Simulation summary

Task: estimate the PBEsol result for a 2D sheet of InCr3O4Cl4 (biaxial strain ε∥ = +0.75%).
Answer: mean distance to the nearest neighbour 2.114 Å, height between the outermost atoms 5.157 Å, shortest distance from Cr to its first shell of neighbours 1.957 Å and longest distance from Cr to its first shell of neighbours 2.050 Å

Q: What does PBEsol give for a 2D sheet of WMoO6 (biaxial strain ε∥ = +2%)?
A: The calculated smallest direct gap is 2.410 eV.

Q: What does r2SCAN give for CoAl2 [Cmmm] (at 10 GPa)?
A: The density of states within about 0.2 eV of the Fermi level is 0.361 states/eV per atom.

Q: What does GW (G0W0 from PBE) give for HfTiO4 [P-4m2, tetragonal]?
A: The calculated smallest direct gap is 4.007 eV.

Task: estimate the PBEsol result for rocksalt MgS [Fm-3m, cubic].
Answer: shear modulus (Hill average) 55.30 GPa, Young's modulus (Hill average) 134.5 GPa, elastic constant C11 154.9 GPa, elastic constant C12 41.02 GPa and elastic constant C44 54.23 GPa

Q: What does optB88-vdW give for pyrite-type CdS2 (+2% [111] uniaxial strain)?
A: The volume is 22.0 Å³/atom.

Task: estimate the HSE06@PBE result for InGa2Al3N6 [P3m1, trigonal] (-3% [0001] uniaxial strain, lateral dimensions fixed).
Answer: calculated band gap 2.58 eV

Task: estimate the MACE-MPA-0 (machine-learned potential) result for Ni4PdCuSn2 [R-3m, rhombohedral].
Answer: elastic constant C44 29.22 GPa

Task: estimate the GFN1-xTB (tight binding) result for Sn3GeSi [R3m, rhombohedral].
Answer: bulk modulus 64 GPa

Q: What does CHGNet 0.3.0+D3(BJ) (machine-learned potential) give for rhombohedral BaTiO3 (+1.6% [0001] uniaxial strain)?
A: The energy relative to the unstrained cell is 2.272 meV/atom and the uniaxial stress, positive in tension is 3.268 GPa.

Task: estimate the PET-MAD-S 1.6 (machine-learned potential) result for B3 ZnO ((111) biaxial strain, ε∥ = +2%, ε⊥ = 0) (remark: without LO-TO splitting).
Answer: highest zone-center phonon 362 cm-1
Experimentally, unstrained ZnO (P63mc) has a highest zone-centre phonon of 551.7 cm⁻¹ (single crystal, 10 K, inelastic neutron scattering).

Q: What does LAK give for Mo3WSe8 [Imm2, orthorhombic] (remark: doubtful: it includes the strain energy of another functional's geometry)?
A: The formation energy is -0.61 eV/atom.

Q: What does PET-OMat-S (machine-learned potential) give for YAlN2 [P3m1, trigonal]?
A: The bulk modulus is 129 GPa.

Q: What does PW91 give for W2SeO9 [P4/mmm, tetragonal] (pressure: 3 GPa) (remark: doubtful)?
A: The density of states within about 0.4 eV of the Fermi level is 0.294 states/eV per atom.

Q: What does LDA give for PdCoSi2 [P21/m]?
A: The density of states within about 0.2 eV of the Fermi level is 0.299 states/eV per atom.

Q: What does MACE-MPA-0 (machine-learned potential) give for Fe2GeO [Cmmm] (remark: doubtful: it relaxed to a cell whose proportions differ from the given one's by over 8%)?
A: The bulk modulus is 124 GPa.

Q: What does LDA give for GaAl2P3 [C222, orthorhombic] (under biaxial strain of -1% in the (010) plane)?
A: The calculated band gap is 1.38 eV.

Q: What does r2SCAN give for Mg2HgS2Se [Cm, monoclinic] (remark: without LO-TO splitting)?
A: The highest zone-center phonon is 352 cm-1.

Q: What does PBE0@PBE give for MgZn5O6 [P-4m2, tetragonal] (+0.75% [100] uniaxial strain)?
A: The calculated band gap is 3.38 eV.

Task: estimate the revTPSS result for Ca2ZrTiO6 [R3m, rhombohedral] (remark: doubtful: it includes the strain energy of another functional's geometry).
Answer: formation energy -3.15 eV/atom

Task: estimate the MACE-MPA-0 (machine-learned potential) result for Hg4ZnSe5 [R3m, rhombohedral] (+2% [0001] uniaxial strain).
Answer: volume 29.7 Å³/atom

Task: estimate the PBE result for cassiterite (SnO2) (under biaxial strain of +1.2% in the (110) plane).
Answer: strain normal to the (110) plane -0.418 %

Q: What does PET-OMat-S (machine-learned potential) give for body-centered cubic Na?
A: The volume is 36.9 Å³/atom.
Measurements on it find a volume of 39.49 Å³/atom (293 K, diffraction).

Q: What does MACE-MPA-0+D3(BJ) (machine-learned potential) give for In5As3Sb2 [R3m, rhombohedral]?
A: The shear modulus (Hill average) is 17.09 GPa, the Young's modulus (Hill average) is 45.95 GPa, the elastic constant C11 is 79.64 GPa, the elastic constant C12 is 37.94 GPa, the elastic constant C13 is 32.03 GPa and the elastic constant C33 is 80.41 GPa.

Q: What does PBE give for CoAgCu3 [Imm2, orthorhombic] (-1.5% [010] uniaxial strain, lateral dimensions fixed)?
A: The density of states within about 0.2 eV of the Fermi level is 0.893 states/eV per atom, the spin polarisation near the Fermi level is -64.84 %, the largest spin moment on one atom is 1.597 μB, the energy relative to the unstrained cell is 1.550 meV/atom and the uniaxial stress, positive in tension is -2.328 GPa.

Q: What does PBEsol give for Mg2CdGe3O6 [Cm, monoclinic] (pressure: 6 GPa)?
A: The longest distance from Ge to its first shell of neighbours is 2.102 Å and the change in volume is -12.04 %.

Q: What does r2SCAN give for La2Cr2SiO9 [C2/m, monoclinic]?
A: The largest spin moment on one atom is 2.340 μB.

Q: What does PBE+D3(BJ) give for SnZnO2 [P4mm] (at 2 GPa) (remark: doubtful)?
A: The hole mass (harmonic mean over directions) is 0.600 m_e.

Q: What does PBEsol give for rocksalt MgO?
A: The bulk modulus is 161 GPa.
Experimentally, it has a bulk modulus of 160 GPa (periclase, isothermal).

Q: What does rigid-ion Morse (force field) give for MgZn2O3 [Cmc21] (+1.5% biaxial strain in the (001) plane)?
A: The energy relative to the unstrained cell is 2.397 meV/atom and the mean in-plane stress, positive in tension is 2.046 GPa.

Q: What does r2SCAN give for Sc2LuAlO6 [R3, rhombohedral]?
A: The elastic constant C33 is 278.0 GPa, the elastic constant C44 is 93.44 GPa, the Poisson's ratio (Hill average) is 0.300, the longitudinal speed of sound in a polycrystal is 7.427 km/s, the transverse speed of sound in a polycrystal is 3.972 km/s and the elastic Debye temperature is 588.8 K.

Q: What does PBEsol give for a 2D sheet of WSTe (biaxial strain ε∥ = +1%) (remark: doubtful)?
A: The electron affinity is 3.13 eV.